| Compound | Symmetry | System | Theory | Remark | Result | experiment |
|---|---|---|---|---|---|---|
| CuNaF6 | R-3m, no. 166 | P = 1.5 GPa | mBEEF | - | average volume per atom 11.7 Å³/atom | - |
| Zn4Cd2MgO7 | Cm, no. 8 | +1% biaxial strain parallel to (001) | HSE06 | - | longest O bond length in the first coordination shell 2.334 Å; ε_zz (z normal to the (001) plane) -1.061 % | - |
| rhombohedral BN | - | ε_[11-20] = +2%, uniaxial | GFN1-xTB (tight binding) | - | calculated E_gap 3.95 eV | unstrained BN (3-layer polytype, R3m): optical gap = 5.95 eV (8 K, micro-photoluminescence) |
| SrPb2Se3 | P-3m1 | - | PBEsol | - | m_e* 0.17 m₀ | - |
| SnSi3 | Cm, no. 8 | - | optB86b-vdW | doubtful: it includes the strain energy of another functional's geometry | formation enthalpy 0.11 eV per atom | - |
| 2H-SiC | P6_3mc, no. 186 | shear strain of +3% between the [1-100] and [0001] directions | LDA | - | strain-induced change in total energy 4.431 meV/atom; shear stress 4.614 GPa | - |
| AgKC2 | P4/mmm, no. 123 | -1.5% biaxial strain parallel to (110) | HSE06 | - | calculated E_gap 3.34 eV | - |
| α-B | R-3m | at 7.5 GPa | r2SCAN | - | K_0 244 GPa | B (phase not stated) at ambient pressure: bulk modulus = 178 GPa |
| PbTlTeCl | R3m, no. 160 | - | WC | - | hole eff. mass (directional harmonic avg.) 0.449 m₀ | - |
| ZnHgCd2Se4 | R3m, no. 160 | - | Stillinger-Weber (force field) | - | isotropic shear modulus μ (Hill approximation) 26.69 GPa; Young's modulus (Voigt–Reuss–Hill average) 69.17 GPa; elastic modulus C11 100.2 GPa; elastic modulus C12 39.96 GPa; elastic modulus C13 34.37 GPa; elastic modulus C33 91.39 GPa | - |
| AuCa2P | Fm-3m, no. 225 | - | LDA | - | lowest Γ-point phonon frequency excluding acoustic modes (imaginary reported as negative) 85.40 cm-1 | - |
| Hf2TiSnC4 | P3m1 | - | PBEsol | doubtful | average electronic part of the relative permittivity 13.38; mean long-wavelength refractive index 3.658 | - |
| Mg2K2AsP | P2_1/m, no. 11 | 2/2 superlattice | LDA | - | average volume per atom 24.5 Å³/atom | - |
| Mg4RbSb3 | P4/mmm, no. 123 | - | LDA | - | hole eff. mass (directional harmonic avg.) 0.559 m₀ | - |
| GaAl3As4 | R3m | - | r2SCAN | - | lowest Γ-point phonon frequency excluding acoustic modes (imaginary reported as negative) 57.47 cm-1; orientation-averaged phonon thermal conductivity at 300 K 47.39 W/m-K; in-plane (⊥ c) lattice thermal conductivity at 300 K 54.48 W/m-K; directionally averaged lattice thermal conductivity at 300 K without isotope scattering 47.89 W/m-K | - |
| In3GaP3As | Amm2 | - | MACE-MPA-0 (machine-learned potential) | without LO-TO splitting | top zone-centre optical mode 328 cm-1 | - |